First-principles data

GaVO4 in I-4m2; PBE (remark: without LO-TO splitting); highest zone-center phonon: 678 cm⁻¹
ordered NiS0.5Se0.5 in P-6m2, external pressure of 4.5 GPa; PBE (remark: without LO-TO splitting); highest zone-center phonon: 241 cm⁻¹
Cd2PI in R3m, -0.75% biaxial strain in the (0001) plane; PBE+D3(BJ) (remark: without LO-TO splitting); highest zone-center phonon: 310 cm⁻¹
B1 LiCl, +2% (110) biaxial strain; PBEsol (remark: without LO-TO splitting); highest zone-center phonon: 201 cm⁻¹; vs experimental value: LiCl (Fm-3m): highest zone-centre phonon = 201 cm⁻¹ (film, far-infrared transmission)
AlInO3 in P63/mmc, with the lattice vectors of ScInO3; PBEsol (remark: without LO-TO splitting); highest zone-center phonon: 591 cm⁻¹
RuPtAgAl in F-43m; PET-OMat-S (machine-learned potential) (remark: without LO-TO splitting); highest zone-center phonon: 240 cm⁻¹
TlGaS2 in P3m1; PBE+D3(BJ) (remark: without LO-TO splitting); highest zone-center phonon: 303 cm⁻¹
CuAu-ordered In0.5Ga0.5P, [110] axis strained uniaxially by +1.5%; PET-OMat-S (machine-learned potential) (remark: without LO-TO splitting); highest zone-center phonon: 322 cm⁻¹; vs experimental value: unstrained In0.5Ga0.5P (alloy, F-43m): highest zone-centre phonon = 372 cm⁻¹ (infrared transmission)